Simulation summary

Crystal; Symmetry; Case; Method; Remark; Volume [Å³/atom]; expt.
SrCa2Cr3Ni3P6; F222; at 9 GPa; r2SCAN; -; 15; -
monoclinic In5GaN5As; Cm, no. 8; -1% biaxial strain in the (001) plane; PET-MAD-S 1.6 (machine-learned potential); -; 16; -
Hf3InO; Cmcm; -1.5% biaxial strain in the (001) plane; PBEsol; -; 17; -
monoclinic BiAsSb2S3Te3; Pm, no. 6; -; PET-MAD-S 1.6+D3(BJ) (machine-learned potential); -; 29; -
rhombohedral Ni3InSnS2; R-3m, no. 166; +1.5% biaxial strain in the (0001) plane; HISS; -; 16; -
triclinic Ag3AuSb4Te4; P-1, no. 2; P-1 order with 50% unlike pairs; PET-OMat-S (machine-learned potential); -; 29; -
monoclinic Ba2La2Cu2Se3S3; Pm, no. 6; -; HSE06; -; 28; -
orthorhombic Mg4Sn3S7; Imm2, no. 44; at 2 GPa; PET-OMat-S+D3(BJ) (machine-learned potential); -; 20; -
Ta5VCr2; I4/mmm; +3% biaxial strain in the (110) plane; PBEsol; -; 16; -
orthorhombic Ag2ZrSe3; Cmc21, no. 36; -; PBEsol; -; 25; -
trigonal Al6TeSe2S3; P3m1, no. 156; -; LDA; -; 23; -
TiSnN2H2; P4mm; -; LDA; -; 10; -
triclinic MgCd2Zn2O5; P1, no. 1; -1% biaxial strain in the (001) plane; SevenNet-0 (machine-learned potential); -; 14; -
trigonal Hf2Ni3CuGa2; P3m1, no. 156; -1.5% uniaxial strain along [0001]; PET-OMat-S (machine-learned potential); -; 15; -
NiAs-type aluminium arsenide; P63/mmc, no. 194; -; MACE-MPA-0 (machine-learned potential); -; 19; AlAs (F-43m): volume 22.67 Å³/atom (diffraction)
rhombohedral CaMgPH; R-3m, no. 166; -; HSE06; -; 19; -
monoclinic ordered Rh5Sn0.5Ge2.5; Pm, no. 6; -; PET-OMAD-S (machine-learned potential); -; 14; -
tetragonal pentatungsten trisilicide; -; -0.8% biaxial strain in the (110) plane; PBEsol; -; 14; -
monoclinic C18H8N4Se2; C2/m, no. 12; -; r2SCAN+D3(BJ); -; 10; -
orthorhombic Zr2Sn; Pnma, no. 62; -; PBEsol; -; 22; -
triclinic C14H14N4O6; P-1, no. 2; at 4.5 GPa; rVV10; -; 8; C14H14N4O6 (P-1) at ambient pressure: volume 9.58 Å³/atom (150 K, diffraction)
cubic trihafnium tetranitride; I-43d, no. 220; -; r2SCAN; -; 11; volume 10.75 Å³/atom (diffraction)
trigonal La6Mn2InGaS14; P3, no. 143; no spin; r2SCAN+rVV10; -; 22; -
SiO2; P21/c; -; PBEsol; -; 16; SiO2 (P3221): volume 13.03 Å³/atom (diffraction)
trigonal KMgBiCl6; P312, no. 149; at 3 GPa; rSCAN; -; 26; -
rhombohedral Pt4GeTe5; R-3m, no. 166; -1.2% biaxial strain in the (11-20) plane; PBEsol; -; 21; -
tetragonal Nb8Ru; I4/mmm, no. 139; -1% uniaxial strain along [100]; r2SCAN; -; 17; -
Fe7Pd9; I4/mmm; -; SevenNet-0 (machine-learned potential); "not the ground state; doubtful: it relaxed to a cell whose proportions differ from the given one's by over 8%"; 14; -
hexagonal GST147; P-3m1, no. 164; -; r2SCAN+rVV10; -; 32; -
cubic Rb3SbBr6; Fm-3m, no. 225; -; r2SCAN; -; 43; -
Sn3Si5C6Ge2; P3m1; +0.8% biaxial strain in the (0001) plane; rev-vdW-DF2; -; 15; -
cubic YIn3N4; Pm-3m, no. 221; -; PET-OMAD-S (machine-learned potential); -; 13; -